First-principles data

Formula  Space group  System  experiment  Theory  Remark  Result
Zn2Cd2SeTe3  C2, #5  -  -  PBEsol  -  m_h* (harmonic average over directions) 0.156 m₀; G_H 19.01 GPa; polycrystalline Young's modulus (Hill) 50.41 GPa; ν_H 0.326; longitudinal acoustic velocity (polycrystalline average) 3.566 km/s
GaAl2N3  C222, #21  (100) biaxial strain, ε = +2%  -  r²SCAN  -  average volume per atom 10.9 A^3/atom
α-SnSe  Pnma, #62  -  -  LAK  -  electron effective mass m* 0.22 m₀
wurtzite AlN  P63mc  +2% uniaxial strain along [0001]  unstrained AlN (adamantine, P63mc): band gap = 6.2 eV (300 K)  PBE0  -  calculated E_g 6.25 eV
TaNb4CN4  P-6m2, #187  -  -  PBE  -  length of lattice vector a 2.972 Å; c 14.37 Å; mass density 9.370 g cm⁻³; mean nearest-neighbor separation 2.224 Å
InRu  Pm-3m, #221  -  -  PET-OMat-S (machine-learned potential)  -  G_H 67.05 GPa; polycrystalline Young's modulus (Hill) 175.7 GPa; elastic constant C11 211.3 GPa; elastic constant C12 126.1 GPa; elastic constant C44 90.87 GPa; ν_H 0.310
Tl3SbS3  R3m, #160  uniaxial strain ∥ [11-20]: +1.5%  unstrained Tl3SbS3 (R3m): highest zone-centre phonon = 326 cm⁻¹ (powder, 77 K, infrared absorption)  r²SCAN  without LO-TO splitting  highest Γ-point phonon frequency 323 cm⁻¹
Eu2CdZn  P4/mmm, #123  under 2 GPa  -  PBEsol  -  average volume per atom 24.9 A^3/atom